GeSiO4 (space group P2_1), (001)-plane biaxial strain: +0.75%
functional: GGA-PBEsol
cell parameter a: 5.012 Å
lattice parameter b: 5.050 Å
c: 7.012 Å
density: 3.082 g/cc
strain component in the direction normal to (001): -0.121 %

PtBi2 (space group P-3m1), started as C2/m
functional: GGA-PBE
density: 12.11 g/cc
average nearest-neighbor distance: 2.797 Å
cell parameter a: 4.169 Å
c: 5.587 Å
shortest Pt–X distance (X any atom): 2.797 Å
measured: PtBi2 (pyrite, Pa-3): density 13.526 g/cm³ (298 K)

Mn2AsCl (space group P4mm), (001)-plane biaxial strain: -1.2%
functional: rev-vdW-DF2
remark: doubtful
average DOS within approximately ±0.4 eV of the Fermi level: 0.404 states/eV per atom

CoCl2 (cobalt chloride) (space group P-3m1)
functional: rev-vdW-DF2
remark: doubtful: the gap is so narrow that the bands may be crossed or inverted
theoretical band gap E_g: 0.05 eV
measured: CoCl2 (R-3m): optical gap 3.35 eV (single crystal, charge-transfer absorption edge)

wurtzite gallium arsenide (space group P6_3mc), (0001)-plane biaxial strain: +1.2%
functional: GFN1-xTB (tight binding)
ΔE vs. the undeformed cell: 2.603 meV per atom
mean in-plane normal stress in the tension-positive convention: 1.417 GPa

Mg3ZnO4 (space group Imm2), -2% axial strain in the [100] direction
functional: HSE06@PBE
theoretical band gap E_g: 4.16 eV

Fe2CoNiB4 (space group Pm), (010)-plane biaxial strain: +3%
functional: GGA-PBEsol
total magnetic moment per atom: 0.17 Bohr magnetons per atom

AlBP2 (space group P-3m1), at 4 gigapascals
functional: PBE+D3(BJ)
cell parameter a: 3.208 Å
c: 12.28 Å
density: 3.028 g/cc
average nearest-neighbor distance: 2.083 Å
shortest B–neighbor distance in the first coordination shell: 1.911 Å
maximum first-shell bond length around boron: 1.911 Å

AgInCuSn (space group Pm), -3% axial strain in the [001] direction
functional: LDA
average DOS within approximately ±0.2 eV of the Fermi level: 0.342 states/eV per atom

GaTe (gallium telluride), two-dimensional structure
functional: GGA-PBEsol
VBM depth below vacuum: 5.01 eV

Mg3Si2GeSb6 (space group P31m)
functional: MACE-MPA-0 (machine-learned potential)
ΔH_f: 0.03 eV per atom

Sc3AlN4 (space group Cmmm), +1% axial strain in the [001] direction
functional: CHGNet 0.3.0 (machine-learned potential)
remark: without LO-TO splitting
top zone-centre optical mode: 623 cm⁻¹